First-principles data

formula; space group; system; theory; remark; result; experiment
wurtzite indium antimonide; P6₃mc; P = 0.5 GPa; DFT-PBE; -; "lattice constant a 4.660 Å; lattice constant c 7.667 Å; density 5.449 g/cm³; mean distance to the nearest neighbour 2.858 Å"; "InSb (F-43m) at ambient pressure: density = 5.78 g/cm³ (300 K); InSb (P63mc): a = 4.571, c = 7.522 Å (nanostructure, X-ray diffraction)"
Ba₃In₂O₆; I4/mmm; -; MACE-MPA-0 (machine-learned potential); -; volume 18.1 Å³ per atom; volume = 17.29 Å³/atom (diffraction)
Ba2ZrTiO6; P4/mmm; on the lattice of Sr2ZrTiO6; DFT-PBE; -; lowest optical phonon at the zone centre (negative if imaginary) -275.8 cm⁻¹; -
GaIn₂BN₄; Cm; -; DFT-PBE; -; volume 12.4 Å³ per atom; -
rhombohedral Ba₂BiTaO₆; -; -; SevenNet-l3i5 (machine-learned potential); -; volume 16.2 Å³ per atom; -
HfCo4Al8; I4/mmm; +1.5% biaxial strain in the (110) plane; DFT-PBEsol; -; "lattice constant a 8.370 Å; lattice constant c 5.084 Å; density 5.877 g/cm³; mean distance to the nearest neighbour 2.506 Å; shortest distance from Hf to its first shell of neighbours 2.803 Å; longest distance from Hf to its first shell of neighbours 3.253 Å"; -
SnTaSe₄; P3̄m1; -; DFT-PBE; -; calculated band gap 0.00 eV; -
NbMoN2; P-6; -1% uniaxial strain along [11-20]; DFT-PBEsol; -; calculated band gap 0.00 eV; -
Pb₂TiSnO₆; P4/mmm; P = 4 GPa; DFT-PBEsol; -; volume 12.5 Å³ per atom; -
Fe₃Co₂Pt; Cmmm; -; PET-OMat-S (machine-learned potential); -; volume 12.4 Å³ per atom; -
HfTaN₂; P6̄m2; P = 6 GPa; DFT-PBEsol; -; "lattice constant a 2.997 Å; lattice constant c 5.478 Å; density 15.09 g/cm³; mean distance to the nearest neighbour 2.194 Å; shortest distance from Hf to its first shell of neighbours 2.234 Å; longest distance from Hf to its first shell of neighbours 2.234 Å"; -
scandium tantalate; Cmmm; biaxially strained by +1.6% in the (001) plane; DFT-PBEsol; -; "lattice constant a 6.766 Å; lattice constant b 6.962 Å; lattice constant c 3.085 Å; density 6.626 g/cm³; mean distance to the nearest neighbour 2.009 Å; shortest distance from Sc to its first shell of neighbours 2.085 Å"; -
silica; P6₂22; biaxially strained by -0.8% in the (101̄0) plane; DFT-PBE; -; "lattice constant c 5.543 Å; density 2.390 g/cm³; mean distance to the nearest neighbour 1.620 Å; shortest distance from Si to its first shell of neighbours 1.618 Å; longest distance from Si to its first shell of neighbours 1.621 Å; strain normal to the (10-10) plane 0.800 %"; unstrained SiO2 (β-quartz, P6222): a = 5.01, c = 5.446 Å, density = 2.533 g/cm³
BaSrFeBiO₆; F4̄3m; P = 6 GPa; optB86b-vdW; not the ground state; magnetic moment 0.29 μB per atom; -
pyrite-type FeTe2; Pa-3; -; DFT (r2SCAN); -; calculated band gap 0.00 eV; FeTe2 (marcasite, Pnnm): band gap = 0.92 eV (polycrystal, thermal gap, from data above 600 K)
cadmium metasilicate; R3̄c; -; RPBE; -; calculated smallest direct gap 2.307 eV; CdSiO3 (P21/c): band gap = 5.1 eV (powder, 10 K, synchrotron UV-VUV luminescence excitation edge)
GeBi₂Se₂Te₂; Imm2; -; DFT (LDA); -; volume 29.4 Å³ per atom; -
copper(II) selenide; -; two-dimensional crystal; DFT-PBE; -; formation energy -0.05 eV per atom; -
Na₄PtO₄; I4/m; -; DFT-PBEsol; doubtful: it includes the strain energy of another functional's geometry; formation energy -1.17 eV per atom; -
Pb₂SSe; R3m; -; DFT-PBE; -; "lattice constant a 4.777 Å; lattice constant c 23.54 Å; density 5.627 g/cm³; mean distance to the nearest neighbour 2.911 Å; shortest distance from Pb to another atom 2.889 Å"; -
Ge₄SSe₃; Pm; -; rev-vdW-DF2; -; volume 22.9 Å³ per atom; -
titanium orthosilicate; P3̄m1; -; rigid-ion Morse (force field); -; volume 20.0 Å³ per atom; -
Cd₂PI; P3m1; biaxially strained by -2.4% in the (0001) plane; DFT (LDA); -; volume 29.2 Å³ per atom; -
Li₂PbNAs; P4/mmm; biaxially strained by +1% in the (001) plane; DFT-PBE; -; volume 16.7 Å³ per atom; -